Simulation summary

Q: What does GGA-PBEsol give for trigonal Ga3Fe2 (P-3m1, no. 164)?
A: The magnetic moment is 0.73 μ_B/atom.

Q: What does r²SCAN give for orthorhombic Pd11Mn (Immm, no. 71) ((001) biaxial strain, ε = -0.8%) (remark: not the ground state)?
A: The magnetic moment is 0.66 μ_B/atom.

Task: estimate the r2SCAN+rVV10 result for VSnPtSe6 (P3m1).
Answer: magnetic moment 0.14 μ_B/atom

Q: What does MGGAC give for tetragonal ordered FeS0.25Te0.75 (P4mm, no. 99) ((001) biaxial strain, ε = +4.5%)?
A: The magnetic moment is 1.41 μ_B/atom.

Q: What does r²SCAN give for tetragonal Nb2NiO6 (P4_2/mnm, no. 136)?
A: The magnetic moment is 0.22 μ_B/atom.

Task: estimate the rVV10 result for tetragonal ZnPd2Fe (I4/mmm, no. 139) (up-up-down-down magnetic structure).
Answer: magnetic moment 0.00 μ_B/atom

Task: estimate the HISS result for rhombohedral KHoSe2 (R-3m, no. 166) (at the lattice parameters of HoTlSe2).
Answer: magnetic moment 1.00 μ_B/atom

Task: estimate the PBE+U result for rhombohedral V3NiTl2O8 (R-3m, no. 166).
Answer: magnetic moment 0.54 μ_B/atom

Task: estimate the GGA-PBEsol result for trigonal InSnAu2Co (P3m1, no. 156) (AFM stacking of FM (10-10) layers).
Answer: magnetic moment 0.00 μ_B/atom

Q: What does TM give for hexagonal SnFe3 (P6_3/mmc, no. 194)?
A: The magnetic moment is 1.70 μ_B/atom.
When SnFe3 (P63/mmc) is measured, the saturation moment per atom is 1.7 μB (single crystal, 2 K, SQUID magnetometry).

Q: What does GGA-PBEsol give for hexagonal CuCo3 (P-6m2, no. 187)?
A: The magnetic moment is 1.16 μ_B/atom.

Task: estimate the GGA-PBEsol result for monoclinic CuZnGa2In2O8 (Pm, no. 6) ([010] axis strained uniaxially by -1%).
Answer: magnetic moment 0.07 μ_B/atom

Task: estimate the r²SCAN result for tetragonal SnMnLi2Se4 (I-4, no. 82) (+3% biaxial (110) strain at constant perpendicular cell length).
Answer: magnetic moment 0.00 μ_B/atom

Task: estimate the GGA-PBEsol result for trigonal Cu2Ni2Co (P-3m1, no. 164).
Answer: magnetic moment 0.53 μ_B/atom

Task: estimate the GGA-PBEsol result for monoclinic GdSbO4 (P2/c, no. 13).
Answer: magnetic moment 1.17 μ_B/atom

Task: estimate the LDA result for tetragonal InCo4Sc5 (P4/mmm, no. 123).
Answer: magnetic moment 0.00 μ_B/atom